When Ag3VTe4 [P-43m] is calculated with DFT-HSE06, the calculated energy band gap is 1.28 eV.

When Ge3Si [Pmma] is calculated with DFT-r2SCAN, the cell volume per atom is 22.0 Å³ per atom.

When Sn3S4Se2 [P3m1] is calculated with PBEsol+SOC, the orientationally averaged effective hole mass (harmonic average) is 0.495 mₑ.

We ran PET-OMAD-S (machine-learned potential) on NaAlGe [F-43m] and found that its Hill shear modulus is 28.86 GPa, its polycrystalline Young's modulus (Hill) is 73.53 GPa, its elastic stiffness coefficient c11 is 103.4 GPa, its elastic stiffness coefficient c12 is 29.66 GPa, its elastic stiffness coefficient c44 is 24.49 GPa and its Poisson's ratio (Voigt–Reuss–Hill average) is 0.274.

We ran DFT-PBEsol on ZrSi2C3 [Imm2] and found that its θ_D from elastic constants is 543.2 K.

When CaPtGeSi2 [I4mm] is calculated with MS2, the electronic DOS in a window of about ±0.2 eV centered on the Fermi energy is 0.273 states/eV per atom.

When NiAs-type IrSb is calculated with DFT (LDA), the lowest zone-center optical phonon frequency (negative if imaginary) is 54.99 1/cm.

When RbGaH [R-3m] is calculated with MACE-MPA-0 (machine-learned potential) (remark: doubtful: it relaxed to a cell whose proportions differ from the given one's by over 8%), the enthalpy of formation is -0.20 eV/atom.

We ran r2SCAN+SOC on ScIn2S4 [Imma] and found that its enthalpy of formation is -1.20 eV/atom.

When Be2CuGaS4 [I-42m] is calculated with DFT-PBEsol, the orientationally averaged effective hole mass (harmonic average) is 0.545 mₑ, the Hill shear modulus is 49.57 GPa, the polycrystalline Young's modulus (Hill) is 126.3 GPa, the elastic stiffness coefficient c11 is 136.2 GPa and the elastic stiffness coefficient c12 is 68.95 GPa.

When Zr2NbMo3 [R-3m] is calculated with HSEsol+SOC, the electronic DOS in a window of about ±0.2 eV centered on the Fermi energy is 0.495 states/eV per atom.

We ran CHGNet 0.3.0+D3(BJ) (machine-learned potential) on strontium dialuminate [C2/c] (+2% (001) biaxial strain) and found that its cell volume per atom is 13.5 Å³ per atom. In experiments on unstrained SrAl4O7 (C2/c), the volume is 13.03 Å³/atom (diffraction).